{"compound": "InPmPbBr6", "space_group": "P-31c", "method": "HSE06", "remark": "4f levels left out", "calculated E_gap [eV]": 3.7}
{"compound": "GaNbTiN", "space_group": "P-6m2", "method": "r²SCAN", "CIELAB lightness L*": 79, "CIELAB a*": -6, "CIE b*": 0.00, "C* (CIELAB color)": 6}
{"compound": "ZrPdGe", "space_group": "P21/m", "method": "r²SCAN", "ρ × λ (worst axis) [×10⁻¹⁶ Ω m²]": 75.6}
{"compound": "TiCs2I5", "space_group": "I4mm", "method": "HSE06", "largest magnitude of the magnetisation integrated over one Ti-centred atomic sphere [μB]": 0.89}
{"compound": "defect chalcopyrite In2ZnTe4", "experimental value": "smallest direct gap 1.87 eV (reflectivity), band gap 1.4 eV (roughly, a direct gap, at an unstated temperature, by optical absorption)", "method": "GW (G0W0@r2SCAN)", "calculated Eg (direct) [eV]": 1.94, "quasiparticle renormalization factor Z at the VBM": 0.77, "quasiparticle renormalization factor Z at the CBM": 0.79, "calculated band gap in the presence of spin-orbit coupling [eV]": 1.67, "calculated direct band gap with SOC [eV]": 1.67}
{"compound": "Zn3KF9", "space_group": "P6/mmm", "method": "HSE06", "calculated E_gap [eV]": 0.0}
{"compound": "Heusler InCu2Sm", "method": "r²SCAN", "5d orbital population per Sm atom (occupied states)": 2.7, "mean energy of the filled samarium 5d states measured from the Fermi level [eV]": -2.23, "3d orbital population per Cu atom (occupied states)": 9.7, "mean energy of the filled copper 3d states measured from the Fermi level [eV]": -2.88, "5s orbital population per In atom (occupied states)": 1.2, "mean energy of the filled indium 5s states measured from the Fermi level [eV]": -5.91}
{"compound": "La2Mg3Ru2", "space_group": "C2/m", "method": "r²SCAN", "enthalpy of formation [eV per atom]": -0.2}
{"compound": "Heusler SnTiFe2", "method": "r²SCAN", "iron 3d density of states at the Fermi energy per eV per iron atom": 0.83, "titanium 3d density of states at the Fermi energy per eV per titanium atom": 0.32, "tin 5s density of states at the Fermi energy per eV per tin atom": 0.008, "tin 5p density of states at the Fermi energy per eV per tin atom": 0.093}
{"compound": "GaAu2Cu6", "space_group": "C2/m", "method": "r²SCAN", "plasma frequency ωp [eV]": 6.33, "rms electron group velocity at EF [×10⁵ m/s]": 8.83, "electrical resistivity times electron MFP [×10⁻¹⁶ Ω m²]": 11.4, "minimum unscreened plasma frequency [eV]": 5.67, "plasma frequency along the direction where it is highest [eV]": 7.10, "best-axis ρλ [×10⁻¹⁶ Ω m²]": 9.15}
{"compound": "Ba3SiI2", "space_group": "Fddd", "method": "r2SCAN+rVV10", "electron DOS effective mass [m0]": 0.95, "effective density of states in the conduction band at 300 K [cm^-3]": 2.3e+19, "spacing of the two lowest CBs [eV]": 0.00, "hole eff. mass [m0]": 6.8, "hole DOS effective mass [m0]": 4.8, "NV (300 K) [cm^-3]": 2.6e+20}
{"compound": "La4CO3", "space_group": "P2/c", "method": "r²SCAN", "real part of the dielectric function at 633 nm": 0.45, "imaginary permittivity ε″ at 633 nm": 3.8}